DFT results

Al3BaMg (space group I-4m2) by HSE06 → E_f -0.2 eV atom⁻¹
ordered Cd0.5Zn2.5Ga2 (space group R-3m) by r2SCAN → E_f 0.1 eV atom⁻¹
Fe7Pd2 (space group P-3m1) by SevenNet-l3i5 (machine-learned potential) → E_f 0.0 eV atom⁻¹
MgMn2NP (space group Cmcm) by r2SCAN → E_f -0.5 eV atom⁻¹
Hf2MoCd (space group P4/mmm) by MACE-MPA-0 (machine-learned potential) → E_f -0.1 eV atom⁻¹
CrTa4NbB6 (space group P2/m) by PET-OMat-S (machine-learned potential) → E_f -0.5 eV atom⁻¹
ZrMoSiC3 (space group P3m1) by PBEsol → E_f 0.1 eV atom⁻¹
Cl6RaSn (space group R-3) by r2SCAN → E_f -1.8 eV atom⁻¹
Pd6Si (space group P4/mmm) by PET-OMat-S (machine-learned potential) → E_f -0.3 eV atom⁻¹
SrTe6Zn5 (space group C2/m) by PBEsol → E_f -0.4 eV atom⁻¹
Bi3O2S3 (space group I4/mmm) by rev-vdW-DF2 → E_f -0.9 eV atom⁻¹
CuF5Hg (space group C2/m) by SevenNet-0 (machine-learned potential) → E_f -1.3 eV atom⁻¹
L21 Ni2SnZr by PET-OMat-S (machine-learned potential) → E_f -0.5 eV atom⁻¹
Cr2Ge2Np (space group I4/mmm) by r2SCAN → E_f -0.2 eV atom⁻¹
CaO4Y2 (space group Fd-3m) by LDA → E_f -3.8 eV atom⁻¹
PoSc (space group P63/mmc) by rev-vdW-DF2 → E_f -0.7 eV atom⁻¹
CdIn4Pd (space group P4/mmm) by vdW-DF3-opt2 → E_f -0.2 eV atom⁻¹
AgAsNa2S4 (space group Pmn21) by MACE-MPA-0 (machine-learned potential) → E_f -0.5 eV atom⁻¹
Pb2FeTaO6 (space group Pmm2) by mBEEF (remark: not the ground state; doubtful: it includes the strain energy of another functional's geometry) → E_f -1.9 eV atom⁻¹
CGe6Pb5 (space group Pm) by HSE06 → E_f 0.4 eV atom⁻¹
HfZr2PtSe8 (space group C2/m) by PET-OMat-S+D3(BJ) (machine-learned potential) → E_f -1.0 eV atom⁻¹
Co7Ag (space group Fm-3m) by MACE-MPA-0 (machine-learned potential) → E_f 0.2 eV atom⁻¹
PbSe2 (space group Pnma) by r2SCAN → E_f -0.3 eV atom⁻¹
YOs2 (space group Fd-3m) by PBEsol → E_f -0.2 eV atom⁻¹ [measured: YOs2 (P63/mmc): formation enthalpy = -74.4 kJ/mol (powder, direct synthesis calorimetry at 1473 K)]
NbWAl6 (space group C2/m) by revTPSS (remark: doubtful: it includes the strain energy of another functional's geometry) → E_f -0.3 eV atom⁻¹
KRb5Cu2Br4 (space group C2/m) by LDA (remark: doubtful: it includes the strain energy of another functional's geometry) → E_f -1.1 eV atom⁻¹
ordered Hf0.25Zr0.75CoFeIn (space group P-43m) by MACE-MPA-0 (machine-learned potential) → E_f -0.1 eV atom⁻¹
SnU (space group P63/mmc) by r2SCAN (remark: doubtful: it relaxed to a cell whose proportions differ from the given one's by over 8%) → E_f 0.1 eV atom⁻¹
AgRh7 (space group R-3m) by r2SCAN → E_f 0.1 eV atom⁻¹
As2BiCsMg3Zn (space group Pmm2) by PET-OMat-S (machine-learned potential) → E_f -0.4 eV atom⁻¹
Ge2Mn2Np (space group I4/mmm) by PBEsol (remark: not the ground state) → E_f -0.1 eV atom⁻¹
IrMnNiV (space group Pmmm) by PBEsol (remark: doubtful) → E_f -0.3 eV atom⁻¹